Calculated properties

La3ZnSi2 (Cmcm) | r²SCAN+rVV10 | calculated VBM–CBM gap: 0.00 eV
NaAg3O2 (Ibam, No. 72) | evGW0 | calculated VBM–CBM gap: 2.09 eV
Zr3ZnC (Cmcm, No. 63) | DFT (r2SCAN) | calculated VBM–CBM gap: 0.00 eV
Sc8OsPt2 (C2/m, No. 12) | DFT (r2SCAN) | calculated VBM–CBM gap: 0.00 eV
Sc5CCl8 (C2/m, No. 12) | DFT (r2SCAN) | calculated VBM–CBM gap: 0.00 eV
SrPdP (P63/mmc, No. 194) | DFT (r2SCAN) | calculated VBM–CBM gap: 0.00 eV
W5Si3N (P63/mcm, No. 193) | DFT (r2SCAN) | calculated VBM–CBM gap: 0.00 eV
Y3InO6 (R-3) | hybrid DFT (HSE06) | calculated VBM–CBM gap: 5.25 eV; vs expt.: Y1.5In0.5O3 (alloy, Ia-3): band gap = 4.7 eV (film, UV-vis transmission)
La4Zn3O9 (Pnma) | r²SCAN0 | calculated VBM–CBM gap: 4.47 eV
Sr3As4 (Fdd2) | G0W0 with spin-orbit coupling | calculated VBM–CBM gap: 1.35 eV
CuGa3P2Se2 (P-4m2, No. 115) | hybrid DFT (HSE06) | calculated VBM–CBM gap: 1.62 eV
GaSiO3 (P43212) | DFT (r2SCAN) | calculated VBM–CBM gap: 4.03 eV
stannite-type Cu2HgGeTe4 | hybrid DFT (HSE06) | calculated VBM–CBM gap: 0.35 eV
Sr2AlNbO6 (Fm-3m) | hybrid DFT (HSE06) | calculated VBM–CBM gap: 4.52 eV
ordered MoTe1.5Se0.5 (P3m1, No. 156) | hybrid DFT (HSE06) | calculated VBM–CBM gap: 1.01 eV
Sr6N3Cl2F (P-3m1, No. 164) | hybrid DFT (HSE06) | calculated VBM–CBM gap: 2.79 eV
TlSbO3 (R-3) | hybrid DFT (HSE06) | calculated VBM–CBM gap: 3.27 eV
InAlO3 (P63/mmc) | hybrid DFT (HSE06) | calculated VBM–CBM gap: 4.11 eV
ordered MgSe0.2S0.8 (I4/mmm, No. 139) | hybrid DFT (HSE06) | calculated VBM–CBM gap: 3.51 eV
In2S3 (R-3c), start: r²SCAN | GW (G0W0@r²SCAN) | calculated VBM–CBM gap: 1.54 eV; vs expt.: In2S3 (beta, tetragonal, I41/amd): band gap = 2.0 eV (single crystal, optical absorption)
Mg2SnSiP4 (I-4) | DFT (r2SCAN) | calculated VBM–CBM gap: 1.97 eV
InGaSe3 (P61) | r²SCANh | calculated VBM–CBM gap: 2.43 eV
Na4Sn (I4/m, No. 87) | DFT (r2SCAN) | calculated VBM–CBM gap: 0.00 eV
antifluorite K2S | DFT (r2SCAN) | calculated VBM–CBM gap: 2.77 eV
Co5Ga (P-62m, No. 189) | DFT (r2SCAN) | calculated VBM–CBM gap: 0.00 eV
BiScO3 (R3c, No. 161) | DFT (r2SCAN) | calculated VBM–CBM gap: 3.60 eV
ordered Mg0.75Cd0.25S (Pmn21, No. 31) | DD-r²SCANH with spin-orbit coupling | calculated VBM–CBM gap: 4.89 eV
YScO2(O2) (Cm, No. 8) | hybrid DFT (HSE06) | calculated VBM–CBM gap: 5.47 eV
ErCl3 (P63/mmc, No. 194) | hybrid DFT (HSE06) (remark: 4f levels left out) | calculated VBM–CBM gap: 4.65 eV
Rh2O3(II)-type In2O3 | hybrid DFT (HSE06) | calculated VBM–CBM gap: 2.48 eV; vs expt.: In2O3 (Ia-3): band gap = 2.62 eV (single crystal, indirect forbidden, optical absorption)
MgSc2O4 (Fd-3m) | DD-r²SCANH | calculated VBM–CBM gap: 7.06 eV
chalcopyrite ZnSnP2 (I-42d, No. 122) | DD-RSH-CAM with spin-orbit coupling | calculated VBM–CBM gap: 1.78 eV; vs expt.: band gap = 1.45 eV (chalcopyrite)